{"compound": "inverse spinel nickel ferrite", "space_group": "Imma, #74", "method": "r2SCAN+U", "bulk modulus B0 [GPa]": 198, "observed": "NiFe2O4 (Fd-3m): bulk modulus = 198.2 GPa"}
{"compound": "rhombohedral gadolinium iron borate (GdFe3(BO3)4)", "space_group": "R32, #155", "method": "revPBE, Reuss's bound, as under hydrostatic pressure", "bulk modulus B0 [GPa]": 139}
{"compound": "B2 CoTi", "space_group": "Pm-3m, #221", "method": "HSEsol", "bulk modulus B0 [GPa]": 162, "observed": "bulk modulus = 154 GPa"}
{"compound": "alpha-Zr", "space_group": "P63/mmc", "method": "optB86b-vdW", "bulk modulus B0 [GPa]": 98, "observed": "bulk modulus = 95.3 GPa (hcp, 298 K, self-consistent average of single-crystal elastic constants)"}
{"compound": "cubic Rh3Nb", "space_group": "Pm-3m, #221", "method": "LAK", "bulk modulus B0 [GPa]": 233}
{"compound": "ilmenite iron(II) titanate", "method": "r2SCAN+rVV10, under hydrostatic pressure", "bulk modulus B0 [GPa]": 208, "observed": "bulk modulus = 170 GPa (ilmenite)"}
{"compound": "scheelite zirconium germanate", "method": "PET-OMAD, Reuss's bound at 300 K, on a structure that the potential relaxed and DFT didn't", "bulk modulus B0 [GPa]": 207, "observed": "bulk modulus = 238 GPa (high-pressure angle-dispersive powder X-ray diffraction)"}
{"compound": "TmZn", "space_group": "Pm-3m", "method": "rev-vdW-DF2", "bulk modulus B0 [GPa]": 69, "observed": "bulk modulus = 70.7 GPa (300 K)"}